manganese iodide (MnI$_2$), two-dimensional (2D) nanosheet, uniaxially strained by +1% along a shortest lattice vector / PBE (remark: doubtful) / electron effective mass m* 0.97 m_0
ordered TlGaS$_{0.25}$Se$_{1.75}$ in Pm, No. 6, +1% biaxial strain parallel to (001) / rev-vdW-DF2 / average volume per atom 27.8 Å³/atom
intermetallic RuNiAl$_2$ in P4/mmm, No. 123 / MACE-MPA-0 (machine-learned potential) / elastic constant C$_{44}$ 100.7 GPa
K2TaSbO6 in Fm-3m / r2SCAN / average volume per atom 12.5 Å³/atom
ordered Sn$_{0.5}$Si$_{0.5}$O$_2$ in Cmmm, No. 65, -3% (001) biaxial strain, out-of-plane dimension fixed / PBE / theoretical energy band gap 2.96 eV
ordered Sn$_{0.625}$Ge$_{0.375}$ in Cm, No. 8, uniaxially strained by +3% along [010] / PET-OMat-S (machine-learned potential) / average volume per atom 32.2 Å³/atom
rock-salt CsCl in Fm-3m / PBEsol / average volume per atom 41.1 Å³/atom; vs expt.: volume 43.24 Å³/atom (diffraction)
Zr$_2$CN in P4/mmm, No. 123, +1.2% [110]/[001] shear strain / WC / density of states N(E) averaged over approximately E$_F$ ± 0.4 eV 0.266 states/eV per atom
intermetallic Ag$_2$CuSn in P3m1, No. 156, under 2.5 GPa pressure / r2SCAN / (V − V$_0$)/V$_0$ -2.750 %
CsKMnF6 in F-43m / PBEsol / maximum spin magnetic moment on a single atom 2.697 Bohr magnetons
ordered Ga$_{0.25}$Al$_{0.75}$N in P3m1, No. 156, uniaxially strained by +1.6% along [0001] / WC / average volume per atom 10.9 Å³/atom
VWSe$_2$Te$_2$ in P3m1, No. 156 / r2SCAN / magnetic moment 0.16 μ_B/atom